Calculated properties

Experiment gives undoped BiSCl (Pnma) a band gap of 1.89 eV (experimental value quoted from Springer Materials). Within r²SCAN+D3(BJ), an antimony-for-sulfur substitution in demicheleite-(Cl) (bismuth sulfochloride) in Pnma (doped with 12.5% antimony) is found to have a theoretical largest gap near EF of 0.992 eV and a theoretical E_LUMO − E_HOMO of 0.416 eV. monoclinic Li₁₀CuAgO₈ in C2/m was studied in PBEsol, where its V/N equals 9.8 Å3/atom. Within r²SCAN-L, hexagonal Zr₆RuSi₂ in P6̄2m is found to have a mean density of states in a window of roughly ±0.4 eV centred on EF of 1.035 states/eV per atom. The (110) surface of monoclinic Ni₅As in C2/m (film thickness 8.1 Å) was studied in PBEsol, where its theoretical bandgap equals 0.00 eV. The (100) surface of monoclinic BaCoTe₂O₈ in C2/m (film thickness 8.5 Å) was studied in r²SCAN+rVV10, where its surface energy per unit area equals 0.50 J m⁻². Within HSE06, the (112̄0) surface of hexagonal PtNi₂Cu₃ in P6̄m2 (film thickness 3.9 Å) is found to have a work function Φ of 4.40 eV. The (010) surface of Zr4TiZn in Cmmm (12.9 Å film) was studied in r²SCAN+SOC, where its mean density of states in a window of roughly ±0.2 eV centred on EF equals 1.537 states/eV per atom. A neutral lithium vacancy defect in a sheet of LiH₂N (supercell size: 48 atoms) was studied in LDA, where its work function Φ equals 4.84 eV.